Calculated properties

Task: estimate the PBE result for the (110) surface of Fe2NiNO in I4mm (4.0 Å film).
Answer: vacuum work function 4.40 eV

Task: estimate the PBEsol result for GdFeO3-type ZrBaS3(100) (slab thickness = 3.5 Å).
Answer: computed minimum direct band gap 0.657 eV
Measurements on bulk ZrBaS3 (Pnma) find a band gap of 1.88 eV (powder, diffuse reflectance).